{"formula": "K₂CsI₂Br", "sg": "Immm", "xc": "PET-OMat-S (machine-learned potential)", "lowest optical-branch frequency at the BZ center (negative for an imaginary mode) [cm-1]": 37.32}
{"formula": "L10 NiFe", "sg": "P4/mmm", "experimental value": "volume = 11.49 Å³/atom (diffraction)", "xc": "vdW-DF2", "volume [Å³/atom]": 12.1}
{"formula": "VInSbF₆", "sg": "P3", "case": "under biaxial strain of -1% in the (0001) plane", "xc": "SCAN+rVV10", "net magnetization [μB/atom]": 0.33}
{"formula": "Ba₂TeCl₂", "sg": "P3̄m1", "xc": "GLLB-SC", "electron effective mass m* [m_e]": 0.59}
{"formula": "MgRuSi₂O₆", "sg": "C2/m", "xc": "r2SCAN", "lowest optical-branch frequency at the BZ center (negative for an imaginary mode) [cm-1]": -126.9}
{"formula": "PdZn₅", "sg": "P6̄2m", "xc": "WC", "computed band gap [eV]": 0.00}
{"formula": "fluorite-type PtAl₂", "sg": "Fm3̄m", "case": "+2.4% uniaxial deformation along [111]", "xc": "rVV10+SOC", "remark": "without LO-TO splitting", "ω_max(Γ) [cm-1]": 272}
{"formula": "TaNb₂Rh₃", "sg": "P4/mmm", "xc": "PBEsol", "length of lattice vector a [angstrom]": 2.833, "lattice parameter c [angstrom]": 11.47, "density ρ [g/cm³]": 12.18, "mean NN distance [angstrom]": 2.763}
{"formula": "Cs₂CdZnF₆", "sg": "Fm3̄m", "xc": "HSE06", "computed band gap [eV]": 5.69}
{"formula": "AuIn₃", "sg": "Pmm2", "xc": "PBEsol", "lowest optical-branch frequency at the BZ center (negative for an imaginary mode) [cm-1]": 10.66}
{"formula": "Ruddlesden-Popper Ba₂ZrO₄", "sg": "I4/mmm", "xc": "r2SCAN", "remark": "without LO-TO splitting", "ω_max(Γ) [cm-1]": 533}
{"formula": "HfSn₃S₃Se₅", "sg": "P3m1", "case": "+0.5% uniaxial deformation along [112̄0]", "xc": "rVV10", "lowest optical-branch frequency at the BZ center (negative for an imaginary mode) [cm-1]": 14.60}
{"formula": "NaAlSe2", "sg": "C2/c", "case": "+1.6% biaxial strain in the (001) plane", "xc": "r²SCAN-L", "mean in-plane normal stress in the tension-positive convention [GPa]": 0.527}
{"formula": "Ir2SnPb3", "sg": "Pn-3m", "case": "+3% shear strain between [001] and [110]", "xc": "PBEsol", "remark": "doubtful: the k-mesh, or the interpolation on it, may be too coarse; without LO-TO splitting", "ω_max(Γ) [cm-1]": 142}
{"formula": "CsScTe2", "sg": "R-3m", "xc": "PBEsol", "computed band gap [eV]": 0.64}
{"formula": "rhombohedral ZnIn2S4", "sg": "R3m", "experimental value": "volume = 22.65 Å³/atom (diffraction)", "xc": "PET-OMAD-S+D3(BJ) (machine-learned potential)", "volume [Å³/atom]": 21.7}
{"formula": "HfTiBS", "sg": "R3m", "xc": "HSE06", "volume [Å³/atom]": 14.5}
{"formula": "Cd₄SrO₅", "sg": "I4/m", "xc": "WC", "orientationally averaged effective hole mass (harmonic average) [m_e]": 1.213, "Hill-averaged shear modulus GH [GPa]": 58.56, "aggregate Young's modulus Y (VRH) [GPa]": 154.1, "stiffness matrix element C11 [GPa]": 233.4, "stiffness matrix element C12 [GPa]": 107.1}
{"formula": "YGaAl3N5", "sg": "Imm2", "case": "+1.5% biaxial strain in the (100) plane", "xc": "r2SCAN", "remark": "without LO-TO splitting", "ω_max(Γ) [cm-1]": 782}
{"formula": "BeTe", "sg": "F4̄3m", "xc": "GFN1-xTB (tight binding)", "volume [Å³/atom]": 21.4}
{"formula": "Ru₅Ni", "sg": "P6̄m2", "xc": "HSE06", "formation energy from the elements [eV per atom]": 0.10}
{"formula": "Sb2Se2S", "sg": "C2/m", "experimental value": "Sb2Se2S (alloy, Pnma): band gap = 1.25 eV (nanostructure, optical absorption)", "xc": "evGW0@r²SCAN", "remark": "doubtful: the gap is so narrow that the bands may be crossed or inverted", "computed band gap [eV]": 0.13}
{"formula": "Sr₃InO", "sg": "Pm3̄m", "case": "under biaxial strain of +1% in the (001) plane", "xc": "SevenNet-l3i5 (machine-learned potential)", "lowest optical-branch frequency at the BZ center (negative for an imaginary mode) [cm-1]": 68.55}
{"formula": "HgIn₂Se₄", "sg": "P4̄2m", "experimental value": "HgIn2Se4 (I-4): band gap = 1.58 eV (experimental column of Table 2)", "xc": "mBEEF", "computed band gap [eV]": 1.07}
{"formula": "PoCl", "sg": "C2/m", "case": "(001) plane strained biaxially by +2.25%, remaining dimensions unchanged", "xc": "HSE06+D3(BJ)", "remark": "without LO-TO splitting", "ω_max(Γ) [cm-1]": 271}
{"formula": "CuCoP", "sg": "F-43m", "xc": "MACE-MPA-0 (machine-learned potential)", "remark": "without LO-TO splitting", "ω_max(Γ) [cm-1]": 328}
{"formula": "RbAgTe", "sg": "P6̄m2", "xc": "LDA", "orientationally averaged effective hole mass (harmonic average) [m_e]": 0.241, "Hill-averaged shear modulus GH [GPa]": 17.35, "aggregate Young's modulus Y (VRH) [GPa]": 44.15, "stiffness matrix element C11 [GPa]": 85.39, "stiffness matrix element C12 [GPa]": 42.44}
{"formula": "Na2InGaTe4", "sg": "I-4", "case": "at 8 GPa", "xc": "PBEsol+U", "volume [Å³/atom]": 26.2}
{"formula": "Sr3Mg2Cu2As4", "sg": "P-3m1", "xc": "HSE06", "computed band gap [eV]": 1.03}
{"formula": "Sn₅SSe₃Te", "sg": "R3m", "xc": "r²SCAN+SOC", "computed minimum vertical band gap [eV]": 0.179}
{"formula": "Ba2SSe", "sg": "R-3m", "xc": "r2SCAN", "computed minimum vertical band gap [eV]": 2.609}
{"formula": "In₂Ga₃BP₆", "sg": "Pmm2", "case": "in the In₂Ga₃BAs₆ lattice", "xc": "PBEsol", "lowest optical-branch frequency at the BZ center (negative for an imaginary mode) [cm-1]": 46.69}